[DFT (PBEsol)] SrHN (I4mm), (110) surface, 15.9 Å film: surface energy = 0.24 J/m²
[DFT (r2SCAN)] L10 CoPt: density of states within about 0.4 eV of the Fermi level = 0.830 states/eV per atom, spin polarisation near the Fermi level = -63.44 %, largest spin moment on one atom = 2.159 μB [expt.: ordered moment = 1.7 μB (for Co, on a powder)]
[BEEF-vdW] Ti2Mn4Al3 (P-3m1, no. 164): density of states within about 0.4 eV of the Fermi level = 0.701 states/eV per atom, spin polarisation near the Fermi level = -57.78 %, largest spin moment on one atom = 1.533 μB
[DFT (r2SCAN)] K2CaSn2S4 (C2/m), (100) surface, 6.5 Å film: surface energy = 0.28 J/m²
[DFT (r2SCAN)] Sc5P4O (I4, no. 79), Ta_Sc center (13-fold site), 20% Ta: lattice constant a = 8.070 Å, lattice constant c = 5.315 Å, mean distance from the doped site to its nearest neighbour = 1.924 Å, change in volume per atom = -1.444 %
[DFT (PBEsol)] Ta3Ag2, (110) film, about 7 Å thick, with Cd for the outermost Ag: density of states within about 0.2 eV of the Fermi level = 0.851 states/eV per atom
[DFT (r2SCAN)] Zn4SnGeO8 (I-4m2, no. 119), Bi_Zn center, 1 in 8: substitution energy = 3.32 eV
[WC] CaY2Al9 (R-3m, no. 166): density of states within about 0.4 eV of the Fermi level = 0.462 states/eV per atom
[hybrid DFT (HSE06)] CuAuSn (F-43m, no. 216), (110) facet, 8.6 Å film (remark: doubtful: it includes the strain energy of another functional's geometry): surface energy = 0.75 J/m²
[OFR2] TiCu2Al (Fm-3m, no. 225) (remark: doubtful: it includes the strain energy of another functional's geometry): energy of formation = -0.32 eV per atom
[PET-OMAD-S (machine-learned potential)] HfTaAu (P4/nmm, no. 129): elastic constant C44 = 71.73 GPa, Poisson's ratio (Hill average) = 0.335, longitudinal speed of sound in a polycrystal = 3.720 km/s, transverse speed of sound in a polycrystal = 1.853 km/s, elastic Debye temperature = 234.5 K
[BEEF-vdW] YCu2Ga2 (P4/nmm, no. 129): density of states within about 0.4 eV of the Fermi level = 0.478 states/eV per atom
[hybrid DFT (HSE06)] Mg2ScPd (F-43m, no. 216), (110) facet, 4.7 Å film: density of states within about 0.2 eV of the Fermi level = 0.744 states/eV per atom
[hybrid DFT (HSE06)] TaNbCrRu (P4mm, no. 99), (110) facet, 4.4 Å film: density of states within about 0.2 eV of the Fermi level = 0.656 states/eV per atom, spin polarisation near the Fermi level = -57.25 %, largest spin moment on one atom = 3.033 μB
[r2SCAN+D3(BJ)] trivanadium heptoxide (V3O7) (Pmmn, no. 59), neutral Va_V center (7-fold site), 40-atom cell: net spin moment of the cell = 1 μB, largest spin moment on one atom = 0.822 μB
[r2SCAN+SOC] SrIr5Zn7 (C2), neutral Ir vacancy (next to 4 Ir and 6 Zn), 26-atom cell: density of states within about 0.4 eV of the Fermi level = 0.499 states/eV per atom
[hybrid DFT (HSE06)] L12-ordered Fe3Pt, Ag_Fe center, 1 in 24 (remark: doubtful: the cells may differ in a second way, such as a distortion that only some of them made, so their differences needn't come from the stated change): substitution energy = -0.51 eV
[LDA+U+SOC] 1T-Li2NiO2: net moment = 0.40 μB per atom
[DFT (r2SCAN)] BaMgAg (P4/nmm, no. 129), neutral Va_Ag center, 24-atom cell: density of states within about 0.4 eV of the Fermi level = 0.745 states/eV per atom
[DFT (PBEsol)] Sc3Ru2Co (P4/mmm), (110) surface, 8.9 Å film: density of states within about 0.2 eV of the Fermi level = 1.057 states/eV per atom
[DFT (PBEsol)] Mg2Pb5Se7 (P-1, no. 2), neutral Va_Se center (site 4 of 4), 28-atom cell, from the pure elements: defect formation energy = 2.46 eV
[DFT (PBEsol)] Sr2Rh4ZnSn3 (P-4m2, no. 115), Al_Sn center (5-fold site), 16.7% Al: density of states within about 0.4 eV of the Fermi level = 0.450 states/eV per atom
[SevenNet-0 (machine-learned potential)] WTi3Mo2C6 (C2/m, no. 12), (100) facet, 13.7 Å film: surface energy = 2.70 J/m²
[LAK] WSiC2 (R3m), neutral W vacancy, 28-atom cell: density of states within about 0.4 eV of the Fermi level = 0.319 states/eV per atom